DFT results

When sodium bismuth sulfide (NaBiS$_2$) in I4$_1$/amd is calculated with HSE06 with spin-orbit coupling, the calculated E$_{gap}$ is 0.25 eV. Experimentally, NaBiS2 (alloy, Fm-3m) has a band gap of 1.4 eV (nanostructure, optical absorption).
When Sc$_2$AgGa in Fm-3m is calculated with r2SCAN, the shear modulus is 46 GPa and the modulus of elasticity is 117 GPa.
When Ba$_3$Th$_3$MoSb$_2$ in P-62m is calculated with PBEsol, the shear modulus is 21 GPa and the modulus of elasticity is 54 GPa.
When LiCd$_2$AlTe$_4$ in I-42m is calculated with HSE06, the calculated direct gap E$_g$^dir is 2.40 eV and the crystal density is 4.90 g/cm³.
When CoNiPt in Imm2 is calculated with r2SCAN, the crystal density is 13.96 g/cm³, the energy of cohesion is 5.12 eV/atom and the density of states at the Fermi level is 0.691 per eV per atom.
When RuPdZnTe in P-4m2 is calculated with r2SCAN, the compression modulus is 37 GPa.
When RbAgZrSeS2 in Cmcm is calculated with r²SCAN+rVV10, the crystal density is 4.78 g/cm³, the E$_{compound}$ − E$_{competing}$ phases is 46 meV atom⁻¹ and the energy of cohesion is 4.45 eV/atom.
When the (331) surface of Co2TiGe in Fm-3m is calculated with r2SCAN, the work function φ is 3.90 eV.